BaNdInO4 (P21/c): calculated and measured properties

Volume: calculated: r²SCAN+rVV10 15.79 Å³/atom; r²SCAN 16 Å³/atom | lab: 15.78 Å³/atom (293 K, diffraction)